[PET-OMat-S (machine-learned potential)] MnCoB2 [Pmn21]: incompressibility = 275 GPa
[WC] trigonal VMoS3Se [P3m1, trigonal]: density of states N(E) averaged over approximately EF ± 0.2 eV = 0.429 states/eV per atom, spin polarisation near the Fermi level = -31.36 %, highest spin magnetic moment among all atomic sites = 0.458 μB
[r²SCAN] monoclinic CuCsH2O2 [C2, monoclinic] (remark: doubtful: it includes the strain energy of another functional's geometry): formation energy = -1.02 eV atom⁻¹
[SevenNet-l3i5 (machine-learned potential)] CrP [P63/mmc] (remark: doubtful: it relaxed to a cell whose proportions differ from the given one's by over 8%): volume per atom = 11.7 Å^3/atom [observed: CrP (Pnma): volume = 12.47 Å³/atom (diffraction)]
[GGA-PBEsol] rock salt CdS (remark: without LO-TO splitting): highest phonon wavenumber at q = 0 (without LO–TO splitting) = 151 cm-1 [observed: CdS (F-43m): highest zone-centre phonon = 246 cm⁻¹ (film, 4.1 nm, 100 K, in situ resonant Raman)]
[r²SCAN] rhombohedral VTi4N5 [R-3m, rhombohedral], +0.75% (11-20) biaxial strain: volume per atom = 9.4 Å^3/atom
[HSE06@PBE] cubic MoWO6 [Fm-3m, cubic], -1.2% (001) biaxial strain: theoretical band gap = 1.48 eV
[HSE06@PBE] tetragonal Bi2O2Se [I4/mmm, tetragonal]: theoretical min. direct gap = 2.251 eV